Calculated properties

At the PBE level, KVF3 in Pm-3m, no. 221 shows a largest site-resolved magnetic moment of 2.20 Bohr magnetons, a μ_0M of 0.00 T and an energy of the lowest non-ferromagnetic order relative to the ferromagnetic state of -57 meV per magnetic atom. According to r2SCAN+rVV10, MnVI4 in Imma, no. 74 has a D_calc of 5.23 g cm⁻³ and a cohesive energy of 3.20 eV/atom. According to r2SCANh, AcCuOSe in P4/nmm has a magnetization M of 0.00 μB/atom. At the r2SCAN level, RhPb2 in I4/mcm, no. 140 shows a bulk modulus of 92 GPa. At the r2SCAN+rVV10 level, ZnIn2At4 in P21 shows a V/N of 40.2 A^3/atom. According to HSE06, Cs16Lu5Al11O32 in P1, no. 1 has a computed energy gap of 5.22 eV. According to r2SCAN+rVV10, Tl3W2Br9 in Cm, no. 8 has a V/N of 29.5 A^3/atom. At the r2SCAN level, U3P3S in C2, no. 5 shows a magnetization M of 1.00 μB/atom. At the PBE level, cubic Laves phase LaAl2 in Fd-3m, no. 227 shows a D_calc of 4.74 g cm⁻³, a formation energy ΔE_cp relative to the most competing phases of -61 meV/atom, a cohesive energy of 4.19 eV/atom and a total DOS at the Fermi energy of 0.69 per eV per atom. As measured, it has a density of 4.74 g/cm³ (X-ray density). According to r2SCAN+U+rVV10, MnNbI6 in P312, no. 149 has a D_calc of 5.18 g cm⁻³, a formation energy ΔE_cp relative to the most competing phases of 28 meV/atom and a total DOS at the Fermi energy of 0.35 per eV per atom. At the PBE level, CoCrO3 in R3c, no. 161 shows a largest site-resolved magnetic moment of 2.21 Bohr magnetons, a μ_0M of 0.76 T and an energy of the lowest non-ferromagnetic order relative to the ferromagnetic state of 24 meV per magnetic atom. At the r2SCAN level, Na4CdP2 in R-3m, no. 166 shows a heat of formation of -0.46 eV/atom. At the r2SCAN+rVV10 level, SbAs7 in R3m, no. 160 shows a heat of formation of 0.02 eV/atom. At the r2SCAN+rVV10 level, MnNi2P2 in P2_1/m, no. 11 shows a D_calc of 5.68 g cm⁻³, a cohesive energy of 4.54 eV/atom and a total DOS at the Fermi energy of 0.518 per eV per atom. According to r2SCAN, La5Al8 in Immm, no. 71 has a V/N of 27.1 A^3/atom. According to PBE, ScMoF6 in P4/mbm, no. 127 has a computed energy gap of 1.69 eV. According to r2SCAN+rVV10, TlCdI2Cl in Pmc2_1, no. 26 has a heat of formation of -0.89 eV/atom. At the r2SCAN level, SiO2 in Cc shows a heat of formation of -3.01 eV/atom. Measurements on it find a formation enthalpy of -907.4 kJ/mol (298.15 K, assessed thermochemical data). According to r2SCAN+rVV10, Rb2OsTaO6 in Imma has a largest altermagnetic splitting between spin-up and spin-down bands of 0.15 eV, an average AM spin splitting of 0.029 eV and a stabilization energy of the best altermagnetic state over the best non-altermagnetic state of 2.5 meV per magnetic atom. At the r2SCAN level, Ca3SiO in Pnma, no. 62 shows a D_calc of 2.63 g cm⁻³, a formation energy ΔE_cp relative to the most competing phases of -26 meV/atom and a cohesive energy of 4.39 eV/atom. According to r2SCAN, CsN5 in I4cm, no. 108 has a V/N of 17.9 A^3/atom. At the r2SCAN level, KBe2H5 in P6mm, no. 183 shows a magnetization M of 0.00 μB/atom. At the r2SCAN+rVV10 level, Cs2SiTeO6 in P-31c shows a heat of formation of -1.92 eV/atom. At the PBE level, ErSF in P6_3mc, no. 186 shows a V/N of 19.2 A^3/atom. In the lab, ErSF (P4/nmm) shows a volume of 15.94 Å³/atom (diffraction).